Compound, Symmetry, System, Theory, Remark, High-frequency dielectric constant ε∞, expt.
Bi2Mo2O9, P21/c, -, revPBE, -, 4.85, -
Ti10SrBa9O30, P4, -, r2SCANh, -, 5.12, -
baghdadite (ZrCa3Si2O9), -, -, PBE0, -, 2.97, -
rock-salt NaBr, Fm-3m, -, BLYP, -, 2.74, "electronic permittivity 2.6 (rocksalt, long-wavelength electronic)"
dolomite CaMg(CO3)2, R-3, -, PBE, -, 2.75, -
cristobalite-type BPO4, I-4, -, r2SCAN0, -, 2.42, "electronic permittivity 2.7 (tetragonal I-4, single crystal, in the basal plane, 300 K, FTIR reflectivity)"
rock-salt SrS, Fm-3m, -, r2SCANh, -, 4.15, electronic permittivity 4.4 (rock-salt)
KF, Fm-3m, -, revPBE, -, 1.89, electronic permittivity 1.86
Fe5Y3O12 garnet, -, -, HSEsol, -, 4.68, electronic permittivity 4.84 (garnet)
MgO, -, -, r2SCAN, -, 3.00, "electronic permittivity 2.95 (rocksalt, single crystal, 295 K, infrared reflectance)"
γ-CuBr, F-43m, -, r2SCAN, -, 5.10, electronic permittivity 4.08 (square of refractive index)
Ta2ZnO6, P4_2/mnm, at the r2SCAN+rVV10 geometry, r2SCAN, -, 5.10, -
wurtzite CdS, P6_3mc, at the r2SCAN+rVV10 geometry, r2SCAN+rVV10 with independent particles and HSE06's gap, -, 5.21, electronic permittivity 5.26
orthorhombic I, -, -, revPBE, it relaxed far from the starting structure, 5.46, -
W2Na2O7, Cmce, -, r2SCAN0, -, 2.89, -
paraelectric SbSI, -, -, PBEsol, -, 11.0, "SbSI (phase not stated): electronic permittivity 10 (along c, 295 K)"
Ca4GdO10B3, Cm, at the r2SCAN+rVV10 geometry, HSE06, on the structure from r²SCAN+rVV10, 2.93, -
Nb2CaO6, Pbcn, structure relaxed with r2SCAN+D4, r2SCAN, -, 4.39, -
La2Ti2O7, P21, -, PBE, -, 5.53, -
wolframite-type MoMgO4, P2/c, -, RPBE, -, 4.64, -
TiMgLa2O6, P2_1/c, -, r2SCAN+D3, -, 4.82, -
CuSr2O2Br2, I4/mmm, -, HSE06, -, 3.62, -
double perovskite TaYSr2O6, -, -, PBE, -, 4.35, -
green phase CuY2BaO5, -, -, LDA, -, 8.13, -
fluorite CaF2, -, -, B3LYP, -, 2.10, "electronic permittivity 2.06 (fluorite, above 10^12 Hz)"
Mg2Si, Fm-3m, -, B3LYP, -, 12.6, "electronic permittivity 13.3 (300 K, quoted from Madelung's handbook)"
Ga2MgS4, C2/c, -, r2SCAN, -, 5.15, -
ZnGd2BaO5, Pnma, -, PBEsol, -, 4.92, -
aragonite CaCO3, -, -, HSE06, -, 2.64, "CaCO3 (R-3c): electronic permittivity 2.17 (along c, infrared reflectance)"
ilmenite NiTiO3, R-3, -, HSE06, -, 5.08, -
TiCoO3, R-3, using the r2SCAN+U-optimized structure, r2SCAN+U with independent particles and r2SCAN+U's gap, -, 5.67, "electronic permittivity 4.08 (ilmenite, single crystal, along c, 300 K, far-infrared reflectivity fit)"
CuHo2BaO5, Pnma, -, revPBE, -, 6.24, -